{"formula": "MnCoN2", "sg": "I-42d, tetragonal", "xc": "r²SCAN", "calculated bandgap [eV]": 0.0}
{"formula": "C15 Ir2Zr", "xc": "GGA-PBE", "calculated bandgap [eV]": 0.0, "experiment": "band gap = 0 eV (a metal, no gap)"}
{"formula": "Ba3O2F4", "sg": "C2/m, monoclinic", "xc": "HSE06", "calculated bandgap [eV]": 5.2}
{"formula": "Bi2LiSbO6", "sg": "R3, rhombohedral", "xc": "r2SCANh", "calculated bandgap [eV]": 4.3}
{"formula": "IrLaH6", "sg": "F-43m, cubic", "xc": "HSE06", "calculated bandgap [eV]": 4.4}
{"formula": "Hf2MgCN2", "sg": "P-3m1, trigonal", "xc": "HSE06", "calculated bandgap [eV]": 0.1}
{"formula": "Fe2Mn3Y", "sg": "P6/mmm, hexagonal", "xc": "r²SCAN", "calculated bandgap [eV]": 0.0}
{"formula": "polar orthorhombic ZrO2", "xc": "HSE06", "calculated bandgap [eV]": 5.5, "experiment": "ZrO2 (phase not stated): band gap = 5.8 eV"}
{"formula": "K2PtAs2", "sg": "Cmcm", "xc": "GGA-PBE", "calculated bandgap [eV]": 0.8}
{"formula": "MoI3", "sg": "P-62m, hexagonal", "xc": "r2SCAN+rVV10", "calculated bandgap [eV]": 1.7}
{"formula": "CaSnF6", "sg": "R-3", "xc": "GGA-PBE", "calculated bandgap [eV]": 5.5}
{"formula": "WNaCsS4", "sg": "I-4, tetragonal", "xc": "HSE06", "calculated bandgap [eV]": 2.8}
{"formula": "HgPbF6", "sg": "R-3, rhombohedral", "xc": "HSE06", "calculated bandgap [eV]": 3.1}
{"formula": "TiLiBO4", "sg": "I-4, tetragonal", "xc": "HSE06", "calculated bandgap [eV]": 5.7}
{"formula": "VTiHf", "sg": "Imma, orthorhombic", "xc": "r²SCAN", "calculated bandgap [eV]": 0.0}
{"formula": "Hf2Ta2O9", "sg": "P1", "xc": "HSE06", "calculated bandgap [eV]": 4.8}